1. Cd2BiAsS6 (P-31m): PET-OMat-S (machine-learned potential) ΔHf -0.19 eV atom⁻¹
2. zinc blende GaN: DFT-LDA average electron effective mass 0.15 mₑ; vs experiment: electron mass 0.15 m_e (zincblende, band edge)
3. monoclinic AlNbO4, -1% uniaxial strain along [001]: GGA-PBEsol longest center-to-vertex distance in the O coordination polyhedron 2.175 Å, mean strain normal to the load axis 0.299 %
4. PtS2 (Pa-3): r²SCAN+D3(BJ) ρ 8.653 g cm⁻³, mean nearest-neighbor separation 2.395 Å, length of lattice vector a 5.838 Å, shortest Pt–X distance (X any atom) 2.395 Å; vs experiment: PtS2 (hexagonal, P-3m1): density 7.85 g/cm³ (298 K)
5. CsPt2Se3 (R-3m), +1% biaxial strain in the (0001) plane: GGA-PBE harmonic average of the effective mass of holes over crystal directions 0.980 mₑ
6. InGa4AlP6 (P3m1): SevenNet-l3i5 (machine-learned potential) (remark: without LO-TO splitting) highest Γ-point phonon frequency 391 cm⁻¹
7. cubic InP (F-43m): GW (G0W0@PBE) calculated bandgap energy 0.95 eV; vs experiment: band gap 1.42 eV
8. rock salt CeSb, +2% biaxial strain in the (001) plane: TPSS V/N 33.1 A^3/atom
9. Nb3IrCo4B2 (P4/mbm): GGA-PBE length of lattice vector a 8.579 Å, c-axis length 3.307 Å
10. Sc2InGaN4 (Pmmm): PET-OMAD-S (machine-learned potential) V/N 11.1 A^3/atom
11. HfWO4 (P4/mmm): GGA-PBE ΔHf -2.34 eV atom⁻¹
12. Co3Al5 (Pm): PET-OMat-S (machine-learned potential) (remark: without LO-TO splitting) highest Γ-point phonon frequency 481 cm⁻¹
13. Ge2Sb2Te5 (Cm): WC ΔHf -0.06 eV atom⁻¹; vs experiment: Ge2Sb2Te5 (layered tetradymite-like, P-3m1): formation enthalpy -96.16 kJ/mol (298 K, silver-saturated, extrapolated from 455-505 K, EMF of galvanic cells)
14. orthorhombic SrSnO3 (Pnma), -1% uniaxial strain along [010]: GGA-PBE V/N 13.7 A^3/atom; vs experiment: unstrained SrSnO3 (Pnma): volume 13.07 Å³/atom (diffraction)
15. Cd3SnSe4 (Cmmm): PET-OMat-S (machine-learned potential) V/N 24.7 A^3/atom
16. HgCd3S2Se2 (P3m1), +2% biaxial strain in the (0001) plane: MACE-MPA-0 (machine-learned potential) V/N 29.2 A^3/atom
17. chalcopyrite CuInSe2 (I-42d), +1.5% biaxial strain in the (001) plane, other dimensions held: PET-OMat-S+D3(BJ) (machine-learned potential) (remark: without LO-TO splitting) highest Γ-point phonon frequency 200 cm⁻¹; vs experiment: unstrained CuInSe2 (I-42d): highest zone-centre phonon 212 cm⁻¹ (unpolarised far-infrared reflectivity)
18. thenardite-type Ag2SO4: GGA-PBEsol V/N 13.5 A^3/atom; vs experiment: volume 13.40 Å³/atom (diffraction)
19. Fe9CoPtPd (Pm), -1.6% uniaxial strain along [001]: GGA-PBEsol length of lattice vector a 5.011 Å, length of lattice vector b 4.068 Å, c-axis length 7.029 Å, ρ 10.00 g cm⁻³, mean nearest-neighbor separation 2.449 Å, min. Pd–1NN distance 2.472 Å
20. PbSi7 (Pm): r²SCAN mean distance d_avg of the 4 nearest atoms from the Pb site 2.592 Å
21. cristobalite-type BAsO4 (I-4), -3% biaxial strain in the (001) plane: PET-OMat-S (machine-learned potential) V/N 11.6 A^3/atom; vs experiment: unstrained BAsO4 (I-4): volume 11.26 Å³/atom (diffraction)
22. ScPb2TaO6 (Amm2): GGA-PBEsol V/N 13.6 A^3/atom
23. Ga2NAs (P3m1), -1.2% biaxial strain in the (0001) plane: GGA-PBEsol V/N 16.3 A^3/atom
24. TiSiO4 (F-43m), at 2 GPa: WC average electron effective mass 3.49 mₑ
25. SnIn2S2Te2 (I-4m2): GGA-PBE ρ 5.587 g cm⁻³, mean nearest-neighbor separation 2.716 Å, length of lattice vector a 6.132 Å, c-axis length 10.55 Å, mean distance d_avg of the 6 nearest atoms from the In site 2.954 Å
26. Ta2NbC2Si (I4mm): GGA-PBEsol V/N 13.8 A^3/atom
27. Li3Ag3Sn2 (Pmm2), -1.5% biaxial strain in the (001) plane: GGA-PBE density of states N(E) averaged over approximately EF ± 0.2 eV 0.273 states/eV per atom, strain energy 2.526 meV atom⁻¹, average in-plane stress (tensile positive) -1.455 GPa
28. Li6CuCrF12 (R-3): PBE+U ΔHf -2.89 eV atom⁻¹
29. ordered BaHg0.5Zn0.5O2 (P4/mmm), -2% biaxial strain in the (001) plane: GGA-PBE perpendicular strain ε⊥ along the (001) normal 1.052 %
30. Sr2HfRuO6 (P4/mbm), +2% biaxial strain in the (001) plane: r²SCAN V/N 13.1 A^3/atom
31. ScInGa2O6 (R3), at 6 GPa: GGA-PBEsol length of lattice vector a 5.181 Å, c-axis length 13.56 Å, ρ 6.245 g cm⁻³, mean nearest-neighbor separation 1.953 Å, min. O–1NN distance 1.923 Å, longest center-to-vertex distance in the O coordination polyhedron 2.243 Å
32. ordered BaZr0.5Ti0.5O3 (Fm-3m): r²SCAN V/N 13.8 A^3/atom